PBEsol gives SnGe2SeTe2 [P3m1] a unit-cell parameter a of 4.170 Å, a length of lattice vector c of 10.43 Å, a ρ of 6.325 g cm⁻³, an average nearest-neighbour interatomic distance of 2.840 Å and a shortest interatomic contact of 2.838 Å. PBEsol predicts that Ag_Ru in RuHf [Cmmm] (-2% biaxial strain in the (110) plane, 1/16 doping) has a unit-cell parameter a of 4.448 Å, a unit-cell edge length b of 4.644 Å, a length of lattice vector c of 3.145 Å, an avg. dopant–NN distance (14 neighbors) of 2.969 Å and a change in cell volume per atom of 0.611 %. PBEsol predicts that Al4BAs4Sb [P1] has a unit-cell parameter a of 3.924 Å, a unit-cell edge length b of 5.637 Å and a length of lattice vector c of 10.52 Å. PBEsol predicts that α-Ta2C has a unit-cell parameter a of 3.095 Å, a length of lattice vector c of 4.921 Å, a ρ of 15.21 g cm⁻³, an average nearest-neighbour interatomic distance of 2.178 Å and a shortest interatomic contact of 2.178 Å. In experiments on it, a = 3.097, c = 4.94 Å and the density is 15 g/cm³. PBE predicts that GeSi4C5 [P3m1] has a unit-cell parameter a of 3.126 Å and a length of lattice vector c of 12.80 Å. PBEsol gives Ge_Al (site 2 of 2) in D022 Al3Ti (sublattice concentration 1/27) a unit-cell parameter a of 3.816 Å, a length of lattice vector c of 8.548 Å, an avg. dopant–NN distance (12 neighbors) of 2.818 Å and a change in cell volume per atom of -0.288 %. PBE gives SrBaF4 [R-3m] a unit-cell parameter a of 4.297 Å and a length of lattice vector c of 21.03 Å. PBE predicts that ReTaSi4 [C2/m] has a unit-cell parameter a of 8.570 Å, a unit-cell edge length b of 3.230 Å, a length of lattice vector c of 6.522 Å, a ρ of 9.534 g cm⁻³, an average nearest-neighbour interatomic distance of 2.637 Å and a cell angle beta (conventional cell) of 112.3 deg. PBEsol predicts that a (010)-oriented film of FeSb2 (slab thickness of about 13 Å) (remark: doubtful) has a unit-cell parameter a of 3.118 Å, a unit-cell edge length b of 5.774 Å, an average nearest-neighbour interatomic distance of 2.495 Å and an out-of-plane distance between the outermost atoms of 11.62 Å. PBE gives GaSc2N3 [P-1] a unit-cell parameter a of 3.142 Å, a unit-cell edge length b of 5.457 Å and a length of lattice vector c of 8.241 Å. PBEsol predicts that O_N (site 2 of 4) in AlB5N6 [R3] (sublattice concentration 1/24) has a unit-cell parameter a of 4.589 Å, a length of lattice vector c of 13.08 Å, an avg. dopant–NN distance (3 neighbors) of 1.572 Å and a change in cell volume per atom of 0.548 %. PBE gives Co_Pt in PtHfSi [Pnma] (sublattice concentration 1/8) a unit-cell parameter a of 6.569 Å, a unit-cell edge length b of 3.888 Å, a length of lattice vector c of 7.527 Å, an avg. dopant–NN distance (4 neighbors) of 2.397 Å and a change in cell volume per atom of -1.292 %. PBEsol predicts that ZrSiO4 [F-43m] has a unit-cell parameter a of 8.247 Å, a ρ of 2.171 g cm⁻³, an average nearest-neighbour interatomic distance of 1.681 Å and a shortest interatomic contact of 1.628 Å. In experiments on ZrSiO4 (phase not stated), the density is 4.6 g/cm³ (293 K). PBE predicts that Se_As (site 3 of 3) in Al2AsSb [P1] (sublattice concentration 1/6) has a unit-cell parameter a of 4.270 Å, a unit-cell edge length b of 7.346 Å, a length of lattice vector c of 11.15 Å, an avg. dopant–NN distance (4 neighbors) of 2.649 Å and a change in cell volume per atom of 0.988 %. PBEsol predicts that hcp Zn has a unit-cell parameter a of 2.607 Å, a ρ of 7.712 g cm⁻³, an average nearest-neighbour interatomic distance of 2.607 Å and an average nearest-neighbor distance around Zn (CN = 12) of 2.716 Å. Experiment gives it a = 2.664, c = 4.946 Å (hexagonal) and a density of 7.13 g/cm³ (at STP). r2SCAN+D3(BJ) gives Sn2HfS4Se2 [Cm] a unit-cell parameter a of 6.402 Å, a unit-cell edge length b of 3.700 Å, a length of lattice vector c of 18.08 Å, a ρ of 5.446 g cm⁻³, an average nearest-neighbour interatomic distance of 2.591 Å and an average nearest-neighbor distance around Hf (CN = 6) of 2.606 Å. PBE+D3(BJ) gives vanadium incorporated on the W sublattice (next to 3 S and 3 Se) in WSeS [P-6m2] (8.33% V doping) a unit-cell parameter a of 3.217 Å, a length of lattice vector c of 24.75 Å, an avg. dopant–NN distance (6 neighbors) of 2.416 Å and a change in cell volume per atom of -0.634 %. PBEsol gives HCdOCl [P63mc] a unit-cell parameter a of 3.667 Å and a length of lattice vector c of 10.20 Å. In experiments on it, a = 3.665 Å (Cd(OH)Cl type (C27)). PBE+D3(BJ) gives SnBaF4 [P4/nmm] a unit-cell parameter a of 4.404 Å, a length of lattice vector c of 10.88 Å, a ρ of 5.223 g cm⁻³, an average nearest-neighbour interatomic distance of 2.347 Å and a mean spacing of neighbouring layers of 10.88 Å. In experiments on it, a = 4.356, c = 11.289 Å (tetragonal) and the density is 5.15 g/cm³ (tetragonal, X-ray density). PBEsol gives Ni2CoSi6 [Immm] a unit-cell parameter a of 3.779 Å, a unit-cell edge length b of 5.350 Å, a length of lattice vector c of 11.32 Å, a ρ of 5.005 g cm⁻³, an average nearest-neighbour interatomic distance of 2.302 Å and an average nearest-neighbor distance around Ni (CN = 8) of 2.321 Å. r²SCAN gives spinel CoCr2O4 [Fd-3m] a unit-cell parameter a of 8.324 Å. Experimentally, CoCr2O4 (Fd-3m) has a = 8.32 Å (spinel). PBE predicts that Fe [I4/mmm] has a unit-cell parameter a of 2.418 Å and a length of lattice vector c of 3.686 Å. PBEsol gives ZnMg2O3 [C2/m] (-1% biaxial epitaxial strain on (11-20), i.e. {110} referred to the cubic parent cell) a unit-cell parameter a of 5.138 Å, a unit-cell edge length b of 3.015 Å and a length of lattice vector c of 7.235 Å. PBEsol gives a (001)-oriented film of MoCaO4 (slab thickness of about 8 Å) a unit-cell parameter a of 5.210 Å, an average nearest-neighbour interatomic distance of 1.872 Å and an out-of-plane distance between the outermost atoms of 7.480 Å. PBE gives P_S (site 3 of 4) in Nb3S2O2 [Pm] (12.5% P doping) a unit-cell parameter a of 8.966 Å, a unit-cell edge length b of 3.197 Å, a length of lattice vector c of 9.134 Å, an avg. dopant–NN distance (4 neighbors) of 2.449 Å and a change in cell volume per atom of 0.882 %. PBE gives Al_Ge in Zn2Cd2SiGeS8 [C2/m] (sublattice concentration 1/4) a unit-cell parameter a of 12.87 Å, a unit-cell edge length b of 7.293 Å, a length of lattice vector c of 7.336 Å, an avg. dopant–NN distance (6 neighbors) of 2.465 Å and a change in cell volume per atom of -0.369 %. PBE predicts that Pb4C3Ge [P-43m] has a unit-cell parameter a of 5.650 Å, a ρ of 8.633 g cm⁻³, an average nearest-neighbour interatomic distance of 2.422 Å and an average nearest-neighbor distance around Ge (CN = 4) of 2.624 Å. r2SCAN+rVV10 gives rhombohedral CrCl3 a unit-cell parameter a of 5.960 Å, a length of lattice vector c of 17.23 Å, a ρ of 2.975 g cm⁻³, an average nearest-neighbour interatomic distance of 2.345 Å and a mean spacing of neighbouring layers of 5.745 Å. In the lab, it shows a = 5.947, c = 17.26 Å (rhombohedral, powder, 100 K, hexagonal setting, neutron diffraction). In the lab, CrCl3 (hexagonal) shows a density of 2.87 g/cm³ (298 K). PBEsol predicts that monoclinic Ga2S3 [Cc] has a unit-cell parameter a of 11.15 Å, a unit-cell edge length b of 6.415 Å, a length of lattice vector c of 7.035 Å, a ρ of 3.629 g cm⁻³, an average nearest-neighbour interatomic distance of 2.268 Å and a cell angle beta (conventional cell) of 121.0 deg. Experiment gives it a = 11.121, b = 6.409, c = 7.012 Å (powder, synchrotron X-ray diffraction, on the paper's own axes) and a density of 3.75 g/cm³. PBE gives Zn_Al in AlGaAg2O4 [P-3m1] (sublattice concentration 1/4) a unit-cell parameter a of 3.005 Å, a length of lattice vector c of 12.39 Å, an avg. dopant–NN distance (6 neighbors) of 2.083 Å and a change in cell volume per atom of 1.505 %. PBEsol gives In_Ge in Co4GeSi3 [R3] (sublattice concentration 1/4) a unit-cell parameter a of 6.279 Å, a length of lattice vector c of 7.810 Å, an avg. dopant–NN distance (13 neighbors) of 2.632 Å and a change in cell volume per atom of 2.035 %. PBEsol predicts that P substituting for Si (site 3 of 3) in Si3C [Imm2] (1 in 24) has a unit-cell parameter a of 3.399 Å, a unit-cell edge length b of 11.45 Å, a length of lattice vector c of 6.037 Å, an avg. dopant–NN distance (2 neighbors) of 1.935 Å and a change in cell volume per atom of -0.187 %.